Calculated properties

formula, space group, system, theory, remark, result, experiment
orthorhombic In2Sn5, "Immm, No. 71", "(100) surface plane, film 6.7 angstroms in thickness", GAM, doubtful: it includes the strain energy of another functional's geometry, surface energy 0.17 J/m², -
orthorhombic V12CuGe3, "Pmmm, No. 47", "neutral missing vanadium atom (Va_V) (site 1 of 5), 32-atom supercell, referenced to the pure elements", r²SCAN, -, formation energy 2.02 eV, -
Sn2O3, R-3, -, r2SCAN+rVV10, -, hole mass (harmonic mean over directions) 0.653 m_e, -
rhombohedral CuGePS, "R3m, No. 160", "Sn at the Ge position (SnGe), 1/13 substitution", N12, -, density of states within about 0.4 eV of the Fermi level 0.096 states/eV per atom, -
orthorhombic NaCN4H3O, "Pmma, No. 51", "isolated sheet, 2L", HSE06+D3, -, electron affinity 1.37 eV, -
rhombohedral RuAgBi2O6, "R3, No. 146", -, HSE06, -, calculated widest gap near the Fermi level 1.486 eV; calculated gap between filled and empty levels 1.486 eV; largest spin moment on one atom 1.745 μB, -
CoAu3Al6, P3m1, -, r²SCAN, -, lattice constant a 4.240 Å; lattice constant c 10.45 Å, -
C15 TaV2, -, "Mg at the Ta position (Mg_Ta), 1/8 substitution", HSE06, -, substitution energy 2.29 eV, -
Au2Zn2In, P4/mbm, -, r²SCAN, -, calculated band gap 0.00 eV, -
triclinic MgGaAlSe2Te2, "P1, No. 1", "Sb at the Se position (SbSe) (site 1 of 2), 1/10 substitution", PBEsol, -, substitution energy 2.20 eV, -
monoclinic Pt3Au2Cu4, "C2/m, No. 12", "(100) surface plane, film 8.0 angstroms in thickness", HSE12s+SOC, doubtful: it includes the strain energy of another functional's geometry, surface energy 1.59 J/m², -
trigonal SrSiV2O8, "P-3, No. 147", -, HSE06, -, lattice constant a 5.284 Å; lattice constant c 6.618 Å; density 3.587 g/cm³; mean distance to the nearest neighbour 1.767 Å; shortest distance between two atoms 1.625 Å, -
HfO2, C2/m, "(100) surface, 10.3 Å film", LDA, -, calculated smallest direct gap 4.141 eV, "bulk HfO2 (monoclinic, P21/c): smallest direct gap 5.61 eV (powder, 300 K, diffuse reflectance)"
MgMnCr4Se8, I-4m2, "Cd substituting for Cr, 1 in 8", PBEsol, -, net spin moment of the cell 30 μB; largest spin moment on one atom 4.043 μB, -
tetragonal La2Pt2In, "P4/mbm, No. 127", "(100) surface plane, film 3.9 angstroms in thickness", MS0, doubtful, work function 2.11 eV, -
Li2MgIn, Fm-3m, "(110) surface, 7.0 Å film", HSE06, -, work function 3.71 eV, -
monoclinic ordered In0.625Al0.375As0.25Sb0.75, "Pm, No. 6", "Se at the As position (SeAs) (next to 3 Al and 1 In), 1/4 substitution", HSE06, doubtful, substitution energy 0.38 eV, -
trigonal copper aluminium ditelluride, "P3m1, No. 156", -, PBEsol, -, calculated band gap 0.00 eV, CuAlTe2 (I-42d): band gap 2.06 eV (approximate)
Mg12In3Ga, P4/mmm, "neutral In-on-Mg antisite (site 5 of 5), 32-atom cell", TM, -, density of states within about 0.4 eV of the Fermi level 0.406 states/eV per atom, -
rhombohedral Ag6Al, "R-3, No. 148", "(0001) surface plane, film 7.0 angstroms in thickness", HISS, -, work function 4.62 eV, -
monoclinic Ta2Nb2C5, "Cm, No. 8", -, r²SCAN, -, volume 12.1 Å³ per atom, -
rhombohedral CdIn4Sb4S, "R3m, No. 160", "(11-20) surface plane, film 6.8 angstroms in thickness", SevenNet-0 (machine-learned potential), -, surface energy 0.28 J/m², -
Ga3AlP3As, Pmm2, "neutral Ga vacancy (site 3 of 3), 32-atom cell", HSE06, "doubtful: the moment doesn't fit the electron count, so bands are partly filled on this k-mesh", calculated widest gap near the Fermi level 1.188 eV; calculated gap between filled and empty levels 0.000 eV; net spin moment of the cell 2 μB; largest spin moment on one atom 0.423 μB, -
orthorhombic copper indium disulfide, "Pnma, No. 62", -, PET-OMat-S (machine-learned potential), -, volume 20.1 Å³ per atom, CuInS2 (I-42d): volume 21.04 Å³/atom (diffraction)
trigonal Y3AgIn3Ge2, "P31m, No. 157", "neutral Ag self-interstitial (Ag_i), supercell of 27 atoms", HSEsol, -, density of states within about 0.4 eV of the Fermi level 0.358 states/eV per atom, -
monoclinic ordered Ag8Si0.5Ge0.5, "C2/m, No. 12", -, PET-OMat-S (machine-learned potential), -, transverse speed of sound in a polycrystal 1.357 km/s; elastic Debye temperature 175.8 K, -
tetragonal Pt5Au, "P4/mmm, No. 123", "(110) surface plane, film 9.9 angstroms in thickness", LDA (VWN), -, calculated band gap 0.00 eV, -
ZrTiAs, I4/mmm, -, r2SCAN-L, -, density of states within about 0.2 eV of the Fermi level 0.533 states/eV per atom, -
monoclinic Ag2Ga2Se3Po, "C2, No. 5", "neutral missing Se atom (VSe) (site 1 of 2), 32-atom supercell, referenced to the pure elements", r2SCAN+D3(BJ)+SOC, doubtful: it includes the strain energy of another functional's geometry, formation energy 1.92 eV, -
monoclinic Nb4PdPt3Ge4, "Pm, No. 6", -, r²SCAN, -, transverse speed of sound in a polycrystal 2.343 km/s; elastic Debye temperature 311.6 K, -
hexagonal TiCuAl, "P-6m2, No. 187", "(11-20) surface plane, film 6.3 angstroms in thickness", HSE06, -, density of states within about 0.2 eV of the Fermi level 0.523 states/eV per atom, -
tetragonal TiRh2Ni, "P4/mmm, No. 123", "neutral Ni-on-Ti antisite (NiTi), supercell of 32 atoms", r2SCAN+rVV10, -, density of states within about 0.4 eV of the Fermi level 0.913 states/eV per atom; spin polarisation near the Fermi level -2.68 %; net spin moment of the cell 7.646 μB; largest spin moment on one atom 1.039 μB, -